DFT results

Task: estimate the PBE+D3(BJ) result for MnC₂O₆ [P2₁/c] ((001) biaxial strain, ε = -1.2%).
Answer: atomic volume 14 Å^3/atom
When unstrained MnC2O6 (C2/c) is measured, the volume is 14.68 Å³/atom (diffraction).

Q: What does GGA-PBE give for Mn3AlC [Pm-3m] (no spin)?
A: The atomic volume is 11 Å^3/atom.

Q: What does PET-MAD-S 1.6 (machine-learned potential) give for TiNbCAl [R3m]?
A: The atomic volume is 14 Å^3/atom.

Q: What does PET-MAD-S 1.6 (machine-learned potential) give for AlSc₃Zn₂O₈ [R3̄m] ((0001) biaxial strain, ε = +1%)?
A: The atomic volume is 11 Å^3/atom.

Task: estimate the PET-OMat-S (machine-learned potential) result for SnZnN₂ [R3m].
Answer: atomic volume 14 Å^3/atom

Task: estimate the LDA result for 2H-WS₂ [P6₃/mmc].
Answer: atomic volume 17 Å^3/atom
As measured, WS2 (P63/mmc) has a volume of 17.68 Å³/atom (diffraction).

Q: What does rVV10 give for gray Se?
A: The atomic volume is 27 Å^3/atom.
When it is measured, the volume is 26.10 Å³/atom (diffraction).

Task: estimate the EAM (force field) result for Cu₂Ni₄PtCo [P3m1] (external pressure of 2.5 GPa).
Answer: atomic volume 11 Å^3/atom

Task: estimate the SCAN result for Cd4SSe2Te [Pm].
Answer: atomic volume 29 Å^3/atom

Task: estimate the GFN1-xTB (tight binding) result for Sn [Ia3̄].
Answer: atomic volume 30 Å^3/atom
Experimentally, Sn (I41/amd) has a volume of 27.06 Å³/atom (298 K, diffraction).

Q: What does GGA-PBEsol give for IrPt [Pm-3m]?
A: The atomic volume is 15 Å^3/atom.

Q: What does rev-vdW-DF2 give for VWP₂I₂ [P6̄m2]?
A: The atomic volume is 22 Å^3/atom.